Simulation summary

Crystal; Space group; Case; measured; Method; Volume [Å³ per atom]
Ti5Ge3; P63/mcm; -2% biaxial strain in the (0001) plane; unstrained Ti5Ge3 (P63/mcm): volume 16.06 Å³/atom (diffraction); MACE-MPA-0 (machine-learned potential); 15.8
KYF4; R-3m; -; KYF4 (P32): volume 16.39 Å³/atom (293 K, diffraction); DFT (PBE); 16.5
GeC3O8; C2; -; -; DFT (PBEsol); 8.8
Au4Li; R-3m; -; -; SevenNet-l3i5 (machine-learned potential); 17.4
Hf2Zr2Se5Te3; Pm; -1.2% biaxial strain in the (100) plane; -; PBE+D3(BJ); 25.6
MoCo2Al; Fm-3m; -; -; EAM (force field); 13.7
TaC; P63/mmc; started as NiAs type; TaC (Fm-3m): volume 11.04 Å³/atom (diffraction); DFT-LDA; 11.3
Ruddlesden-Popper Sr2TiO4; I4/mmm; +1% biaxial strain in the (110) plane; unstrained Sr2TiO4 (I4/mmm): volume 13.58 Å³/atom (diffraction); rigid-ion Morse (force field); 14.0
CuAuTe; Cmcm; -; -; optB88-vdW; 23.7
one-dimensional long-period superstructure PdCu3; P4/mmm; -; PdCu3 (P4mm): volume 12.61 Å³/atom (diffraction); PET-MAD-S 1.6 (machine-learned potential); 12.4
Ba4AuCrO6; Cmcm; -; -; PBE+U; 19.3
InSb3SeTe5; Cm; -; -; DFT-LDA; 29.6